According to r²SCAN+U, IrNiLa₂O₆ in P2₁/c has a max. atomic moment of 1.66 Bohr magnetons, a spontaneous magnetization of 0.094 T and an energetic preference for ferromagnetism over the lowest-lying alternative ordering of -8 meV per magnetic atom.

At the r²SCAN+U level, WAgO₄ in P1̄ shows a max. atomic moment of 0.41 Bohr magnetons, a spontaneous magnetization of 0.00 T and an energetic preference for ferromagnetism over the lowest-lying alternative ordering of -45 meV per magnetic atom.

According to DFT-r2SCAN, ScNi3Si2 in C2/m (remark: the magnetic order is undecided) has a max. atomic moment of 0.17 Bohr magnetons, a spontaneous magnetization of 0.03 T, an absolute spin polarisation at the Fermi level of 5 % and an energetic preference for ferromagnetism over the lowest-lying alternative ordering of 3 meV per magnetic atom.

At the DFT-HSE06 level, GaGdO₃ in Pnma shows a max. atomic moment of 6.87 Bohr magnetons, a spontaneous magnetization of 0.00 T and an energetic preference for ferromagnetism over the lowest-lying alternative ordering of -1 meV per magnetic atom.

At the r²SCAN+U level, Mn₃Co₂O₈ in Pmn2₁ shows a max. atomic moment of 2.58 Bohr magnetons, a spontaneous magnetization of 0.27 T and an energetic preference for ferromagnetism over the lowest-lying alternative ordering of -43 meV per magnetic atom.

At the DFT-r2SCAN level, Ce5Ga2Ge in I4/mcm (remark: the magnetic order is undecided) shows a max. atomic moment of 1.23 Bohr magnetons, a spontaneous magnetization of 0.39 T, an absolute spin polarisation at the Fermi level of 43 % and an energetic preference for ferromagnetism over the lowest-lying alternative ordering of 1 meV per magnetic atom.

At the r²SCAN+U level, V₂NiTe₂O₁₀ in P1̄ shows a max. atomic moment of 1.69 Bohr magnetons, a spontaneous magnetization of 0.00 T and an energetic preference for ferromagnetism over the lowest-lying alternative ordering of -3 meV per magnetic atom.

In experiments on Ga2MnSe4 (I-4), the ordered moment is 4.8 μB (for Mn, neutron powder diffraction at 4.2 and 3 K). According to r²SCAN+rVV10, defect chalcopyrite Ga₂MnSe₄ has a max. atomic moment of 4.27 Bohr magnetons, a spontaneous magnetization of 0.00 T and an energetic preference for ferromagnetism over the lowest-lying alternative ordering of -9 meV per magnetic atom.

At the DFT-r2SCAN level, Ti2CoNi in P4/mmm shows a max. atomic moment of 1.48 Bohr magnetons, a spontaneous magnetization of 0.00 T, an absolute spin polarisation at the Fermi level of 0.00 % and an energetic preference for ferromagnetism over the lowest-lying alternative ordering of -22 meV per magnetic atom.

According to DFT-r2SCAN, GaCo₂Fe₈ in C2/m has a max. atomic moment of 2.84 Bohr magnetons, a spontaneous magnetization of 2.24 T, an absolute spin polarisation at the Fermi level of 32 % and an energetic preference for ferromagnetism over the lowest-lying alternative ordering of 78 meV per magnetic atom.

At the DFT-r2SCAN level, RhMnGe in Ima2 shows a max. atomic moment of 3.93 Bohr magnetons, an absolute spin polarisation at the Fermi level of 36 % and an energetic preference for ferromagnetism over the lowest-lying alternative ordering of 51 meV per magnetic atom.

At the r²SCAN+U level, CaMnSi2O6 in C2/c shows a max. atomic moment of 4.22 Bohr magnetons, a spontaneous magnetization of 0.00 T and an energetic preference for ferromagnetism over the lowest-lying alternative ordering of -8.6 meV per magnetic atom.

According to DFT-HSE06, CrNa₂F₄ in P2₁/c (remark: the magnetic order is undecided) has a max. atomic moment of 3.11 Bohr magnetons, a spontaneous magnetization of 0.51 T and an energetic preference for ferromagnetism over the lowest-lying alternative ordering of 0.0 meV per magnetic atom.

At the DFT-r2SCAN level, Y2MnFeO6 in P21/c shows a max. atomic moment of 3.83 Bohr magnetons, a spontaneous magnetization of 0.41 T and an energetic preference for ferromagnetism over the lowest-lying alternative ordering of -106 meV per magnetic atom.

Experiment gives SnMn3 (P63/mmc) an ordered moment of 2.54 μB (single crystal, for Mn, single-crystal neutron diffraction at 300 K). According to DFT-r2SCAN, hexagonal SnMn₃ has a max. atomic moment of 3.90 Bohr magnetons, a spontaneous magnetization of 0.00 T, an absolute spin polarisation at the Fermi level of 0.00 % and an energetic preference for ferromagnetism over the lowest-lying alternative ordering of -37 meV per magnetic atom.

At the DFT-r2SCAN level, Co₃Mn₂Si in P3̄m1 shows a max. atomic moment of 3.05 Bohr magnetons, a spontaneous magnetization of 1.58 T, an absolute spin polarisation at the Fermi level of 100 % and an energetic preference for ferromagnetism over the lowest-lying alternative ordering of 75 meV per magnetic atom.

According to DFT-r2SCAN, Co₇Si in Fm3̄m has a max. atomic moment of 1.89 Bohr magnetons, a spontaneous magnetization of 1.55 T, an absolute spin polarisation at the Fermi level of 33 % and an energetic preference for ferromagnetism over the lowest-lying alternative ordering of 104 meV per magnetic atom.

According to DFT-r2SCAN, Hf3Cr2Ga6 in Pmmn has a max. atomic moment of 2.97 Bohr magnetons, a spontaneous magnetization of 0.00 T, an absolute spin polarisation at the Fermi level of 0.00 % and an energetic preference for ferromagnetism over the lowest-lying alternative ordering of -241 meV per magnetic atom.

According to r²SCAN+U, CaCrF6 in R-3 (remark: the magnetic order is undecided) has a max. atomic moment of 1.64 Bohr magnetons, a spontaneous magnetization of 0.204 T and an energetic preference for ferromagnetism over the lowest-lying alternative ordering of 0.0 meV per magnetic atom.

At the DFT-r2SCAN level, GaCo₄Mn₁₅ in P4/mmm shows a max. atomic moment of 3.74 Bohr magnetons, a spontaneous magnetization of 1.02 T, an absolute spin polarisation at the Fermi level of 18 % and an energetic preference for ferromagnetism over the lowest-lying alternative ordering of -175 meV per magnetic atom.

Experimentally, WNiBa2O6 (Fm-3m) has an ordered moment of 2.3 μB (perovskite, for Ni, neutron diffraction). At the DFT-r2SCAN level, double perovskite WNiBa₂O₆ shows a max. atomic moment of 1.68 Bohr magnetons, a spontaneous magnetization of 0.00 T and an energetic preference for ferromagnetism over the lowest-lying alternative ordering of -21 meV per magnetic atom.

At the DFT-HSE06 level, Mg3Ni3MnO8 in R-3m shows a max. atomic moment of 2.65 Bohr magnetons, a spontaneous magnetization of 0.24 T and an energetic preference for ferromagnetism over the lowest-lying alternative ordering of -7 meV per magnetic atom.

At the r²SCAN+U level, IrSc₂NiO₆ in P2₁/c shows a max. atomic moment of 1.60 Bohr magnetons, a spontaneous magnetization of 0.112 T, an absolute spin polarisation at the Fermi level of 100 % and an energetic preference for ferromagnetism over the lowest-lying alternative ordering of 40 meV per magnetic atom.

According to DFT-r2SCAN, V₂Ti in I4/mmm has a max. atomic moment of 1.78 Bohr magnetons, a spontaneous magnetization of 0.00 T, an absolute spin polarisation at the Fermi level of 0.00 % and an energetic preference for ferromagnetism over the lowest-lying alternative ordering of -99 meV per magnetic atom.

According to r²SCAN+D4, VIrI₆ in P3̄1m (remark: the magnetic order is undecided) has a max. atomic moment of 1.93 Bohr magnetons, a spontaneous magnetization of 0.00 T and an energetic preference for ferromagnetism over the lowest-lying alternative ordering of -1 meV per magnetic atom.

According to DFT-r2SCAN, MoVTi₃ in R3m has a max. atomic moment of 1.56 Bohr magnetons, a spontaneous magnetization of 0.00 T, an absolute spin polarisation at the Fermi level of 0.00 % and an energetic preference for ferromagnetism over the lowest-lying alternative ordering of -5 meV per magnetic atom.

According to DFT-r2SCAN, PtNiFe₇Ta₃ in P3m1 has a max. atomic moment of 2.55 Bohr magnetons, a spontaneous magnetization of 0.00 T, an absolute spin polarisation at the Fermi level of 0.00 % and an energetic preference for ferromagnetism over the lowest-lying alternative ordering of -11 meV per magnetic atom.

At the DFT-r2SCAN level, Ni₁₅Mn₄Hf in P4/mmm (remark: the magnetic order is undecided) shows a max. atomic moment of 3.61 Bohr magnetons, a spontaneous magnetization of 1.13 T, an absolute spin polarisation at the Fermi level of 38 % and an energetic preference for ferromagnetism over the lowest-lying alternative ordering of 3 meV per magnetic atom.

According to r²SCAN+rVV10, IrRa₂O₅ in Pnma has a max. atomic moment of 1.00 Bohr magnetons, a spontaneous magnetization of 0.00 T and an energetic preference for ferromagnetism over the lowest-lying alternative ordering of -70 meV per magnetic atom.

At the r²SCAN+U level, Co2Te3O8 in C2/c shows a max. atomic moment of 2.59 Bohr magnetons, a spontaneous magnetization of 0.00 T and an energetic preference for ferromagnetism over the lowest-lying alternative ordering of -15 meV per magnetic atom.

At the r²SCAN+U level, Li4Fe3GaO8 in R-3m shows a max. atomic moment of 4.00 Bohr magnetons, a spontaneous magnetization of 0.00 T and an energetic preference for ferromagnetism over the lowest-lying alternative ordering of -3 meV per magnetic atom.

As measured, AlNi6Mn (alloy, Pm-3m) has a saturation moment per atom of 0.4662 μB (vibrating sample magnetometer down to 4.2 K). At the DFT-r2SCAN level, AlNi₆Mn in Fm3̄m shows a max. atomic moment of 3.48 Bohr magnetons, a spontaneous magnetization of 0.83 T, an absolute spin polarisation at the Fermi level of 21 % and an energetic preference for ferromagnetism over the lowest-lying alternative ordering of 51 meV per magnetic atom.